Formula  Space group  Case  Functional  Remark  Result  observed
GaAlN2  Cm  -0.8% biaxial strain in the (001) plane  HSE06@PBE  -  calculated smallest valence-to-conduction band gap at the same k-point 4.348 eV  -
Sn2Si5C  I-4  (001) plane strained biaxially by +2.4%  HSE  -  calculated band-gap energy 0.5 eV  -
Ti4Se3Te5  Cm  -  rev-vdW-DF2  -  DOS near E_F (about ±0.4 eV) 0.690 states/eV per atom  -
LuPtC2  P4/nmm  -  HSE  -  DOS near E_F (about ±0.2 eV) 0.191 states/eV per atom  -
MnTiF6 (manganese hexafluorotitanate)  Fm-3m  -  PET-OMat-S (machine-learned potential)  without LO-TO splitting  highest Γ-point phonon frequency 617 1/cm  -
Cr5Ga2C3  R-3m  -  GGA-PBEsol  -  net magnetization 0.1 μB/atom  -
Pt5Ru  Cmmm  -  LDA  -  DOS near E_F (about ±0.2 eV) 1.589 states/eV per atom  -
HfZrVTe6  R3  -  r²SCAN+D3(BJ)  -  volume per atom 29 Å³/atom  -
Sr2FeTaO6  Fm-3m  -  SCAN  -  formation enthalpy -3.0 eV/atom  -
Pt3NiS8  R-3m  (10-10) plane strained biaxially by +1.6%  HSE06+D3  -  volume per atom 20 Å³/atom  -
Mg2Nb2O7  C2/m  -  RS-DDH  -  calculated band-gap energy 6.0 eV  -
Bi2O2Se  I4/mmm  -  LAK  -  directional harmonic mean hole mass ⟨1/m_h*⟩⁻¹ 0.563 mₑ  hole mass 0.3 m_e (single crystal, transverse, ARPES)
RbLiMoO4  P31c  +0.5% biaxial strain in the (0001) plane  HSE  -  strain perpendicular to the (0001) plane -0.251 %  -
W5Ni  Cmmm  -  HSE  -  calculated band-gap energy 0.0 eV  -
AgBGe4N4  P-43m  -  PBEsol+D3(BJ)  -  volume per atom 30 Å³/atom  -
Cs2Ca2PAs  P4mm  -  AM05  -  formation enthalpy -0.8 eV/atom  -
HfTi3Si2C6  P3m1  +2.4% uniaxial strain along [11-20]  GGA-PBEsol  -  strain energy E_s 4.376 meV/atom; σ_uniaxial (tensile > 0) 4.810 GPa  -
MgZrCoIn  P4_222  -  PET-OMat-S (machine-learned potential)  -  B_0 82 GPa  -
Cs4Li3AgTi2Te8  C2  (001) plane strained biaxially by +2%  r²SCAN  -  unit cell dimension a 13.50 Å; cell parameter along the b axis 13.67 Å; c 8.145 Å; D_calc 4.317 g/cm³; average nearest-neighbor distance ⟨d_NN⟩ 2.954 Å; minimum first-shell distance around Te 2.622 Å  -
C9H9ClN2O2  P-1  +2.4% biaxial strain in the (001) plane  LDA  -  directional harmonic mean hole mass ⟨1/m_h*⟩⁻¹ 2.568 mₑ  -
MnCo2Al  Fm-3m  (110) plane strained biaxially by +1.6%  LDA  -  DOS near E_F (about ±0.2 eV) 0.560 states/eV per atom; mean Fermi speed 1.483 10⁵ m/s; spin polarization ratio near the Fermi energy 83.18 %; largest local magnetic moment (spin contribution) 2.547 μB  -
CaGa2Te4  P-42m  -  LDA  doubtful  directional harmonic mean hole mass ⟨1/m_h*⟩⁻¹ 0.896 mₑ  -
Sc3GeN  Pm-3m  -  N12  -  Hill-averaged Poisson ratio 0.215; speed of sound (longitudinal, polycrystalline) 7.237 km/s; transverse sound velocity v_t of the polycrystalline aggregate 4.359 km/s; θ_D from elastic constants 571.6 K  -
Sn2GeZnSe4  Pm  -  HSE  -  calculated smallest valence-to-conduction band gap at the same k-point 0.681 eV  -